Calculated properties

crystal; space group; case; functional; remark; result; measured
Hf5S2Se8; C2/m; -; r²SCAN+rVV10; -; "calculated density 7.114 g/cm^3; average distance from each atom to its closest neighbor 2.616 angstrom; unit-cell edge length a 13.97 angstrom; lattice parameter b 3.723 angstrom; lattice constant c 14.27 angstrom; conventional unit-cell parameter β 92.14 deg"; -
YAg2Sb; P63/mmc; -; r2SCAN meta-GGA; -; "calculated density 7.877 g/cm^3; average distance from each atom to its closest neighbor 2.864 angstrom; unit-cell edge length a 4.692 angstrom; lattice constant c 9.428 angstrom; Ag-site bond length averaged over the 11 nearest neighbours 3.079 angstrom"; -
C10H15N3S8; P1; -; rVV10; without LO-TO splitting; highest optical phonon frequency at Γ 3270 cm⁻¹; -
Pd3Fe7; C2/m; -; PET-OMat-S (machine-learned potential); -; lowest zone-center optical phonon frequency (negative if imaginary) 56.65 cm⁻¹; -
AgCuIn2S4; I-42m; -; N12; -; "lowest zone-center optical phonon frequency (negative if imaginary) 53.16 cm⁻¹; strong optical absorption onset E_onset at 10 μm⁻¹ 1.929 eV; reflectivity R(λ = 589 nm) 24.73 %; index of refraction n for 589 nm light 2.822; k (589 nm) 0.625; index of refraction n for 193 nm light 2.108"; -
C6H8N10O10; P-1; (010) plane strained biaxially by +1.6%; HSE06+D3; -; calculated energy gap 3.6 eV; -
double perovskite Ba2NiMoO6; -; -; DFT (PBEsol); -; heat of formation -2.3 eV/atom; -
La3Ru2Ge3; C2/m; (010) plane strained biaxially by +2%; PBEsol+DMFT; -; "maximum dynamically screened moment of a d shell in the paramagnetic state 0.078 μB; highest instantaneous on-site magnetic moment of the d electrons 1.474 μB; quasi-particle mass in units of the bare band mass 1.056"; -
RbCuGeF6; P312; -; HSE06 hybrid DFT; -; volume per atom 17 Å^3/atom; -
oxygen; P41212; P = 4 GPa; PBEsol+D3; -; volume per atom 13 Å^3/atom; -
MnGeTe3; R-3; magnetic ordering: ferromagnetic; DFT-LDA; -; "density of states within about 0.4 eV of the Fermi energy 0.686 states/eV per atom; spin polarisation near the Fermi level -12.37 %; largest atomic spin magnetic moment 3.175 μB"; -
Zr3PdNiCuAl3; P-6; -; MACE-MPA-0 (machine-learned potential); -; "polycrystalline shear modulus in the Voigt-Reuss-Hill approximation 46.77 GPa; E_Hill 124.4 GPa; C11 174.7 GPa; C12 83.73 GPa; C13 107.1 GPa; C33 150.6 GPa"; -
FeIr3Ni2; Cmmm; -; SevenNet-0 (machine-learned potential); -; "polycrystalline shear modulus in the Voigt-Reuss-Hill approximation 82.56 GPa; E_Hill 227.1 GPa; Hill-averaged Poisson ratio 0.376; vL (polycrystal) 5.030 km/s; transverse sound velocity vt of the polycrystalline aggregate 2.246 km/s; Debye temperature derived from elastic moduli 323.5 K"; -
KSbF6; Fm-3m; -; HSE06 hybrid DFT; -; calculated energy gap 7.5 eV; -
C7H3ClN2O2; P-1; (001) plane strained biaxially by +2.25%; mBEEF; -; calculated lowest direct band-gap energy E_dir 2.953 eV; -
BaAgCrTe3; P21/m; magnetic ordering: ferromagnetic; rSCAN; -; largest atomic spin magnetic moment 3.403 μB; -
In4SbSe3; I4/mmm; (001) plane strained biaxially by +1%; r2SCAN meta-GGA; -; "density of states within about 0.2 eV of the Fermi energy 0.355 states/eV per atom; strain energy 1.531 meV atom⁻¹; average in-plane stress (σxx + σyy)/2 (tensile > 0) 1.003 GPa"; -
CuHg2AlTe4; Pmn21; -1% [100] uniaxial strain; evGW@r²SCAN; -; "strong optical absorption onset E_onset at 10 μm⁻¹ 1.984 eV; reflectivity R(λ = 589 nm) 37.37 %; index of refraction n for 589 nm light 3.986; k (589 nm) 0.773; index of refraction n for 193 nm light 1.582; k (193 nm) 2.094"; -
Pd4MnNi4; I4/mmm; -; DFT (PBEsol); -; volume per atom 13 Å^3/atom; -
Sc4C3; I-43d; -; HSE06 hybrid DFT; -; "unit-cell edge length a 7.205 angstrom; calculated density 3.833 g/cm^3; average distance from each atom to its closest neighbor 2.249 angstrom; minimum distance from Sc to its nearest neighbors 2.249 angstrom; maximum distance from Sc to its first-shell neighbors 2.249 angstrom"; a = 7.207 Å
ε-bismuth oxide; Pccn; -; HSE06 hybrid DFT; -; calculated lowest direct band-gap energy E_dir 3.282 eV; Bi2O3 (β, tetragonal, P-421c): band gap = 2.58 eV
Cu2HgGeS4; Pmn21; at 12 GPa; HSE06 hybrid DFT; -; "unit-cell edge length a 7.440 angstrom; lattice parameter b 6.252 angstrom; lattice constant c 6.122 angstrom; calculated density 6.163 g/cm^3; average distance from each atom to its closest neighbor 2.215 angstrom"; "Cu2HgGeS4 (Pmn21): a = 7.688, b = 6.556, c = 6.314 Å (X-ray powder diffraction, on the paper's own axes); Cu2HgGeS4 (high-temperature orthorhombic, Pmn21) at ambient pressure: density = 5.5185 g/cm³ (calculated from X-ray cell)"
UIrSi; Pnma; (001) plane strained biaxially by +1.5%; HSE06 hybrid DFT; -; magnetic moment per atom 0.7 μB/atom; -
Mg6SnAl; P4/mmm; -; DFT-LDA; -; "density of states within about 0.2 eV of the Fermi energy 0.409 states/eV per atom; polycrystalline shear modulus in the Voigt-Reuss-Hill approximation 26.06 GPa; E_Hill 66.98 GPa; C11 88.25 GPa; C12 30.09 GPa; C13 34.79 GPa"; -